First-principles data

1. tetragonal InRbF2Cl2 (space group #123): TM V/N 24.2 Å^3/atom
2. rhombohedral ordered PbCdS1.5Se0.5 (space group #166): PET-MAD-S 1.6 (machine-learned potential) V/N 23.9 Å^3/atom
3. NaCl-type GaSb: r²SCAN V/N 23.6 Å^3/atom
4. tetragonal ordered TlCd0.5Zn0.5F3 (space group #123): LDA V/N 14.6 Å^3/atom
5. alpha-IrV (space group #65), -0.5% strain applied along the [100] axis: HSEsol V/N 13.1 Å^3/atom [experimental value: unstrained IrV (Cmmm): volume 13.67 Å³/atom (diffraction)]
6. orthorhombic GaCuNi (space group #38): HSE12s V/N 14.3 Å^3/atom
7. hexagonal CrC2 (space group #191): SCAN (remark: not the ground state) V/N 8.0 Å^3/atom
8. tetragonal Zn2ScLa (space group #123): PET-OMat-S (machine-learned potential) V/N 22.5 Å^3/atom
9. rhombohedral In2NP (space group #160): PET-OMat-S (machine-learned potential) V/N 21.0 Å^3/atom
10. monoclinic La4S2TeSeH4 (space group #12): LDA V/N 18.6 Å^3/atom
11. hexagonal SnCu3 (space group #194), under biaxial strain of +3% in the (11-20) plane: LDA V/N 13.9 Å^3/atom [experimental value: unstrained SnCu3 (Cmcm): volume 14.29 Å³/atom (293 K, diffraction)]
12. tetragonal Ca3Sr2La (space group #123): PBEsol+D3(BJ) V/N 40.3 Å^3/atom
13. rhombohedral ScKS2 (space group #166): SOGGA V/N 22.1 Å^3/atom [experimental value: volume 22.76 Å³/atom (292 K, diffraction)]
14. FeCu2Ga4 (space group I4/mmm), -1% biaxial strain in the (100) plane: MACE-MPA-0 (machine-learned potential) V/N 14.3 Å^3/atom
15. tetragonal Ga2AgSbTe2 (space group #119): SevenNet-0 (machine-learned potential) V/N 31.3 Å^3/atom
16. tetragonal ordered AgMg0.5Zn0.5As (space group #115): GAM V/N 22.3 Å^3/atom
17. tetragonal Ag4Sc (space group #87): GGA-PBEsol V/N 17.2 Å^3/atom [experimental value: volume 17.58 Å³/atom (diffraction)]
18. orthorhombic AlGaHgSc (space group #47): r²SCAN+SOC V/N 18.2 Å^3/atom
19. trigonal Al3P2As (space group #156), at 2 GPa: r²SCAN V/N 20.8 Å^3/atom
20. Zn2Si2Sb3As (space group C2): LDA V/N 25.0 Å^3/atom
21. orthorhombic ZnSrBaP2 (space group #36): HSE V/N 26.9 Å^3/atom
22. orthorhombic Ti3VC2Si2 (space group #25): SevenNet-l3i5 (machine-learned potential) V/N 12.9 Å^3/atom
23. orthorhombic ordered Si0.5Ge0.5 (space group #44): PET-OMat-S (machine-learned potential) V/N 23.2 Å^3/atom
24. orthorhombic CsGeBr3 (space group #62): PET-OMat-S (machine-learned potential) V/N 36.4 Å^3/atom